First-principles data

According to r²SCAN, Mn$_{6}$CAs$_{2}$ (space group P$\bar{3}$1m) (at 10 GPa) has a net magnetic moment μ of 0.63 μ_B/atom.

According to MACE-MPA-0 (machine-learned potential), CoCuAl (space group Imma) has a ΔH$_{f}$ of -0.06 eV atom⁻¹.

According to r²SCAN, Ag3AsS4 (space group Pmn21) (+2% biaxial strain in the (100) plane) has a V/N of 22.9 Å^3/atom. Experiment gives unstrained Ag3AsS4 (Pmn21) a volume of 22.33 Å³/atom (diffraction).

At the GGA-PBEsol level, MnGaGe (space group P4/nmm) ((001) in-plane biaxial strain of +1%) shows a lattice parameter a of 3.931 Å, a lattice parameter c of 5.731 Å, a ρ of 7.400 g/cm^3, an average nearest-neighbor distance ⟨d$_{NN}$⟩ of 2.497 Å, a shortest center-to-vertex distance in the Mn coordination polyhedron of 2.514 Å and a longest Mn bond length in the first coordination shell of 2.779 Å. Experiment gives unstrained MnGaGe (Cu2Sb type, P4/nmm) a = 3.963, c = 5.895 Å.

According to HSE, SnS$_{2}$ (stannic sulfide) (space group Fd$\bar{3}$m) (at 1 GPa) has an electron effective mass m* of 0.40 m0.

According to PET-MAD-S 1.6 (machine-learned potential), SnZn$_{4}$Se$_{5}$ (space group I4/mmm) has a V/N of 20.5 Å^3/atom.

According to PBEsol+SOC, CrVTiN3 (space group P3m1) (remark: not the ground state) has an electronic density of states near the Fermi level (within about 0.2 eV) of 0.571 states/eV per atom, a maximum local spin moment of 2.168 Bohr magnetons and a maximum absolute local orbital moment of 0.023 Bohr magnetons.

At the optB88-vdW level, RbAu2PSe4 (space group I222) (remark: doubtful: it includes the strain energy of another functional's geometry) shows a ΔH$_{f}$ of -0.33 eV atom⁻¹.

According to r2SCAN+D3(BJ), FeN3O3Br (space group P63mc) (remark: doubtful) has a directional harmonic mean hole mass ⟨1/m$_{h}$*⟩⁻¹ of 4.081 m0.

At the MACE-MPA-0 (machine-learned potential) level, Mn3Al4 (space group Immm) shows a ΔH$_{f}$ of -0.15 eV atom⁻¹.

At the optB88-vdW level, Cs$_{4}$CrS$_{4}$ (space group I$\bar{4}$2m) shows a net magnetic moment μ of 0.22 μ_B/atom.

At the GGA-PBEsol level, Rb3TcO4 (space group I-42m) (remark: doubtful) shows a directional harmonic mean hole mass ⟨1/m$_{h}$*⟩⁻¹ of 4.981 m0.

At the LDA level, HfRu$_{3}$Si$_{4}$ (space group Pm) shows an electronic density of states near the Fermi level (within about 0.2 eV) of 0.289 states/eV per atom.

At the GGA-PBEsol level, Fe$_{9}$Co$_{2}$Ni (space group P4/mmm) shows an electronic density of states near the Fermi level (within about 0.4 eV) of 0.841 states/eV per atom, a spin polarization around the Fermi energy of -19.45 %, a G$_{Hill}$ of 99.77 GPa, a VRH Young's modulus of 258.4 GPa, a stiffness matrix element C11 of 356.9 GPa and a stiffness matrix element C12 of 92.27 GPa.

According to GGA-PBEsol, KO (dipotassium peroxide) (space group Cmce) (uniaxial strain ∥ [100]: +1.5%, transverse dimensions constant) has a directional harmonic mean hole mass ⟨1/m$_{h}$*⟩⁻¹ of 3.806 m0, an E(ε) − E(0) of 0.661 meV atom⁻¹ and a tension-positive uniaxial stress of 1.025 GPa.

According to r2SCAN+rVV10, Mo$_{5}$Ir$_{3}$Ni$_{2}$ (space group Cm) (at 10 GPa) has a V/N of 13.6 Å^3/atom.